First-principles data

We ran DFT-PBE on Au2 Cl3 Cs2 I3 (Fmm2) (-3.6% uniaxial strain along [001]) and found that its lattice parameter a is 11.66 Å, its unit-cell edge length b is 12.28 Å, its lattice parameter c is 10.93 Å, its density is 4.870 g/cm³, its mean nearest-neighbour distance is 2.804 Å and its shortest Au nearest-neighbour distance is 2.336 Å.

We ran PET-OMat-S (machine-learned potential) on Mg1 S1 Se1 Sn1 (Pmm2) and found that its volume per atom is 24.6 Å³ per atom.

When a 2D sheet of Mo1 Se1 Te1 is calculated with DFT-PBEsol (remark: doubtful), the ionization potential is 5.54 eV.

We ran DFT (LDA) on Ge2 S1 Se3 Sn2 (Pm) (+2.4% uniaxial strain along [100]) (remark: doubtful: the k-points may have missed a band edge, or a crossing of bands) and found that its calculated E_gap is 0.63 eV.

When Y2Cr2Al2O9 (Pbam) is calculated with DFT-r2SCAN, the largest on-site spin moment is 2.820 Bohr magnetons.

When Co3 Ni3 Pt2 (Pm) (+4.5% uniaxial strain along [010]) is calculated with DFT-PBEsol, the electronic density of states near the Fermi level (within about 0.2 eV) is 1.243 states/eV per atom, the spin polarisation near the Fermi level is -71.91 %, the largest on-site spin moment is 1.815 Bohr magnetons, the strain energy is 20.12 meV per atom and the longitudinal stress in uniaxial tension (+) or compression (−) is 10.54 GPa.

We ran rev-vdW-DF2 on Ge2 Li7 (Cmmm) and found that its volume per atom is 15.8 Å³ per atom.

We ran PET-OMAD-S (machine-learned potential) on B2 ScRu (Pm-3m) (+1% biaxial strain in the (111) plane) and found that its lowest zone-center optical phonon frequency (negative if imaginary) is 208.4 1/cm.

We ran DFT-PBEsol on CdHgTe2 (P3m1) (+1.5% biaxial strain in the (0001) plane) and found that its lowest zone-center optical phonon frequency (negative if imaginary) is 20.96 1/cm.

We ran DFT-PBEsol on W3MoGeSi7 (Pmm2) (+0.75% shear strain between [001] and [010]) and found that its electronic density of states near the Fermi level (within about 0.4 eV) is 0.141 states/eV per atom, its strain energy is 0.485 meV per atom and its shearing stress (τ) is 1.528 GPa.

When Hf4 Se5 Te3 (Cm) (Cm order with 54% unlike pairs) is calculated with SevenNet-l3i5 (machine-learned potential) (remark: doubtful: it includes the strain energy of another functional's geometry), the energy difference ΔE with respect to the Cm arrangement having 33% dissimilar-atom pairs is -3.770 meV per atom.

Measurements on P1 Ta1 (non-centrosymmetric body-centred tetragonal (NbAs type), I41md) find a highest zone-centre phonon of 410.9 cm⁻¹ (single crystal, 300 K, polarized micro-Raman). We ran PET-MAD-S 1.6 (machine-learned potential) on P1 Ta1 (P-6m2) (remark: without LO-TO splitting) and found that its highest Γ-point phonon frequency is 357 1/cm.

When Al2 O6 Sr1 Ti1 (P4/mmm) (on the lattice of SrAl2PbO6) is calculated with DFT-r2SCAN, the mean nearest-neighbour distance is 2.012 Å and the average of the 12 shortest interatomic distances from the Ti site is 2.546 Å.

When MgZn2S2Se (P3m1) is calculated with PBEsol+D3(BJ), the me* is 0.17 m0.

When Mo1 S4 Ta1 (Pm) (+2.4% biaxial strain in the (001) plane) is calculated with PBE+D3(BJ), the volume per atom is 18.5 Å³ per atom.

When Mn1 Nb1 O4 (Cmmm) is calculated with DFT-PBE (remark: not the ground state), the magnetization M is 0.67 μB per atom.

We ran DFT-PBEsol on Al1 As3 Ga2 (Imm2) (+0.8% uniaxial strain along [010]) and found that its me* is 0.04 m0.

When Ag2 Nb1 O6 Ta1 (Amm2) is calculated with revPBE, the bulk modulus K is 55 GPa.

We ran DFT-PBEsol on C1 N2 Nb2 Zr1 (I4/mmm) and found that its enthalpy of formation is -1.16 eV atom⁻¹.

We ran LDA+U on F4 In1 Ru1 (P-43m) and found that its electronic density of states near the Fermi level (within about 0.2 eV) is 0.984 states/eV per atom, its spin polarisation near the Fermi level is -84.56 % and its largest on-site spin moment is 2.978 Bohr magnetons.

We ran DFT-PBEsol on IrAl2 (P4/mmm) (+1.5% uniaxial strain along [110]) and found that its volume per atom is 17.0 Å³ per atom.

We ran DFT-r2SCAN on C2 Mo3 N1 Ta3 (P3) and found that its electronic density of states near the Fermi level (within about 0.2 eV) is 0.407 states/eV per atom.

Experimentally, La2O3 (P-3m1) has a band gap of 6.0 eV (approximate). We ran PBE+D3(BJ) on hexagonal La2O3 and found that its calculated E_gap is 3.87 eV.

When L10 MnGa (P4/mmm) (+1.5% biaxial strain in the (001) plane, other dimensions held) is calculated with DFT-PBE, the electronic density of states near the Fermi level (within about 0.2 eV) is 0.497 states/eV per atom, the mean Fermi velocity ⟨vF⟩ is 4.970 10⁵ m/s, the spin polarisation near the Fermi level is -30.52 %, the largest on-site spin moment is 2.577 Bohr magnetons, the strain energy is 5.664 meV per atom and the average in-plane stress (tensile positive) is 4.400 GPa.

When Al1 N3 Sc2 (I4/mmm) is calculated with GW (G0W0 from PBE), the calculated E_gap is 1.32 eV.

We ran DFT-r2SCAN on Hf2 O8 Ti1 Zr1 (Cm) (-3% biaxial strain in the (010) plane) and found that its longest Ti–neighbour distance in the first coordination sphere is 2.043 Å and its strain component in the direction normal to (010) is 2.147 %.

We ran PBE+D3(BJ) on orthorhombic tridymite (SiO2) (C222_1) (-2.4% biaxial strain in the (001) plane) and found that its strain energy is 4.525 meV per atom and its average in-plane stress (tensile positive) is -2.397 GPa.

We ran DFT (LDA) on Te3Cl2 (P21/c) (remark: doubtful) and found that its me* is 1.26 m0.

Measurements on MgSiN2 (Pna21) find a bulk modulus of 184 GPa (powder). When MgSiN2 (P3m1) is calculated with DFT-PBEsol, the bulk modulus K is 159 GPa.

Experimentally, unstrained Cu2 Se4 Sn1 Zn1 (tetragonal (kesterite or stannite), I-4) has a band gap of 0.93 eV (300 K, spectroscopic ellipsometry). When Cu2 Se4 Sn1 Zn1 (I-42m) (+1% biaxial strain in the (100) plane) is calculated with HSEsol, the calculated lowest direct bandgap is 0.355 eV.

When Cd2AsI (P3m1) is calculated with DFT-r2SCAN, the electronic density of states near the Fermi level (within about 0.2 eV) is 0.078 states/eV per atom.

We ran PET-OMat-S (machine-learned potential) on Fe9 Ga2 Ge1 (I4/mmm) and found that its volume per atom is 11.8 Å³ per atom.